KAlS<sub>2</sub> (space group R-3m) by r²SCAN → average electron effective mass 0.41 m₀
Ba<sub>2</sub>SrSO<sub>6</sub> (space group Fm-3m) by PBEsol → Debye temperature Θ<sub>D</sub> from the average sound velocity 455.1 K
CaHOF (space group R3m), +1.6% equibiaxial strain in (0001) by PBEsol → cell volume per atom 13.6 A^3/atom
CdI2-type silicon(IV) sulfide (space group P-3m1), +1% strain along [11-20], no Poisson relaxation by r2SCAN0 → calculated smallest valence-to-conduction band gap at the same k-point 3.842 eV
YScSeS (space group Pm) by HSE06 → calculated band-gap energy 0.00 eV
YInSi2O7 (space group C2) by PET-OMAD-S (machine-learned potential) → K<sub>0</sub> 144 GPa
2H-copper(I) aluminate (space group P6<sub>3</sub>/mmc), -2.4% equibiaxial strain in (11-20) by HSE06 → calculated smallest valence-to-conduction band gap at the same k-point 3.881 eV
LaYAgMg (space group P4mm) by PBEsol → ρ(300 K) 57.6 μΩ-cm
Ag<sub>2</sub>HgGeS<sub>2</sub>Te<sub>2</sub> (space group C2) by HSE06 → ΔH<sub>f</sub> -0.24 eV/atom
beryllia (BeO) (space group I4/m) by HSE06+BSE → lowest direct exciton binding energy 0.783 eV, photon energy of the first optically allowed exciton resonance 7.577 eV, index of refraction n at a wavelength of 589 nm accounting for electron-hole attraction 1.700 [observed: BeO (hexagonal, P63mc): refractive index 1.72 (at 589 nm); BeO (wurtzite, P63mc): exciton binding energy 175 meV]
SbAsTe3 (space group Cm) by r2SCAN+D3(BJ) → first-shell ⟨d⟩ at the Sb site 2.991 Å
CsIO3 (space group Pmn21) by PBEsol+D3(BJ) → cell volume per atom 18.4 A^3/atom [observed: CsIO3 (R3m): volume 20.37 Å³/atom (296 K, diffraction)]